DFT results

r2SCAN+rVV10 run on ZrTi₂N₃ [P3̄m1] finished: near-Fermi-level density of states (DOS, window half-width ≈ 0.4 eV) = 0.378 states/eV per atom
PBEsol+U run on LaCrCl₂F₄ [I4/mmm] finished: computed energy gap = 2.16 eV
DFT-r2SCAN run on Nb6Al7 [R-3m] finished: near-Fermi-level density of states (DOS, window half-width ≈ 0.4 eV) = 0.568 states/eV per atom
DFT-PBEsol run on UBi₂(100) slab [P4/nmm], 8.8 Å thick film (remark: not the ground state) finished: work function φ = 4.44 eV
DFT-r2SCAN run on Ba₃Pd₂Ge₄(110) slab [C2/m], 4.0 Å thick film finished: surface formation energy = 0.69 J/m2
DFT-r2SCAN run on Sr3Ca2Sb3 [P63/mcm], Ba substituting for Ca, 1 in 8 finished: substitutional energy = 0.00 eV
DFT (LDA) run on ordered AlAs₀.₅Sb₀.₅(010) slab [Pmc2₁], 21.7 Å thick film finished: CBM depth below vacuum = 4.31 eV
DFT-PBEsol run on Pb3S2Te [C2/c] finished: atomic volume = 28.2 Å^3/atom
DFT-r2SCAN run on Zr₂MnRh(110) slab [P4/mmm], 6.8 Å thick film (remark: doubtful) finished: work function φ = 3.89 eV
DFT-r2SCAN run on MgAuSb [F4̄3m] finished: atomic volume = 22.7 Å^3/atom
OFR2 run on Y₂GaSi₂ [P4/mbm], neutral vacant yttrium site (Va_Y), simulation box of 30 atoms finished: near-Fermi-level density of states (DOS, window half-width ≈ 0.4 eV) = 0.391 states/eV per atom
DFT-HSE06 run on Co₂Ni₂GeSi₃(110) slab [Fmm2], 11.0 Å thick film (remark: doubtful) finished: spin polarization near E_F = 13.63 %
BLYP run on Rh₄LiSn₇ [C2/m], short dopant–dopant distance (remark: doubtful: it includes the strain energy of another functional's geometry) finished: pairwise interaction energy ΔE_int (positive = repulsive) = 0.148 eV
DFT-HSE06 run on YbZnPb, (10-10) film, about 8 Å thick finished: near-Fermi-level density of states (DOS, window half-width ≈ 0.2 eV) = 0.503 states/eV per atom
DFT-PBEsol run on La₆IrNi [P1̄] finished: near-Fermi-level density of states (DOS, window half-width ≈ 0.4 eV) = 1.306 states/eV per atom
DFT-r2SCAN run on Cd₃HgZn₂S₆ [P3m1], phosphorus atom occupying a sulfur lattice site (P_S) (site 5 of 6), on 1 of 18 sublattice sites finished: a-axis length = 4.023 Å, lattice parameter c = 20.07 Å, mean dopant-site bond length (CN = 4) = 2.380 Å, volume change per atom = -0.060 %
HLE16 run on BaLa₂SnO₆ [P2₁/c] finished: direction-averaged hole mass m_h (harmonic mean) = 2.584 mₑ
DFT-HSE06 run on EuGe2-type BaSi₂ finished: near-Fermi-level density of states (DOS, window half-width ≈ 0.4 eV) = 0.218 states/eV per atom
DFT-HSE06 run on CoPt₄Cu₇ [P2/m] finished: computed energy gap = 0.00 eV
optB88-vdW run on Sr2SnS3 [C2/c], (001) surface, 7.9 Å film finished: CBM depth below vacuum = 1.87 eV
DFT-HSE06 run on Ba₅SeS₃Te [Cm] finished: average distance d_avg from Se to the 6 nearest atoms = 3.310 Å, average distance d_avg from S to the 6 nearest atoms = 3.258 Å
DFT-HSE06 run on LiCuAl₂Se₄ [I4̄], neutral antisite aluminum on the copper sublattice (Al_Cu), 64-atom supercell, referenced to the pure elements (remark: doubtful: it includes the strain energy of another functional's geometry) finished: E_f = 2.63 eV
DFT-r2SCAN run on HfFeP(100) slab [Pnma], 12.4 Å thick film finished: computed energy gap = 0.00 eV
DFT-PBEsol run on In3GaAs2Sb2 [C2/m] finished: a-axis length = 13.80 Å, unit cell dimension b = 3.928 Å, lattice parameter c = 7.262 Å, ρ_calc = 7.013 g cm⁻³, nearest-neighbor distance averaged over all atoms = 2.780 Å, lattice angle β of the conventional cell = 103.7 degrees
PET-OMat-S (machine-learned potential) run on TaVSi(100) slab [P4/nmm], 15.8 Å thick film finished: surface formation energy = 2.73 J/m2
DFT-HSE06 run on Zr4IrGa [P4/mcc], neutral Ir-on-Ga antisite, 24-atom cell finished: near-Fermi-level density of states (DOS, window half-width ≈ 0.4 eV) = 0.967 states/eV per atom
DFT-PBEsol run on SrLaPt₂P₂ [P3̄m1] finished: compression modulus = 106 GPa
DFT-PBEsol run on Mg₆Pt₂Ag(101̄0) slab [P3̄m1], 8.0 Å thick film (remark: doubtful) finished: near-Fermi-level density of states (DOS, window half-width ≈ 0.2 eV) = 0.378 states/eV per atom
DFT-PBEsol run on Co₅Ni₂Ge₄ [P3m1], neutral antisite germanium on the cobalt sublattice (Ge_Co) (next to 1 Co, 6 Ge and 4 Ni), 33-atom supercell, referenced to the pure elements finished: E_f = -0.16 eV
DFT-PBEsol run on zircon-type ScPO4 [I41/amd] finished: atomic volume = 10.5 Å^3/atom; vs experiment: volume = 10.50 Å³/atom (diffraction)
DFT-PBEsol run on NaH [Fm3̄m] finished: computed energy gap = 3.62 eV
DFT-r2SCAN run on Ge₆S₃Se₂Te [Cm], chlorine atom occupying a selenium lattice site (Cl_Se) (site 2 of 2), on 1 of 6 sublattice sites finished: computed energy gap between occupied and unoccupied states = 0.000 eV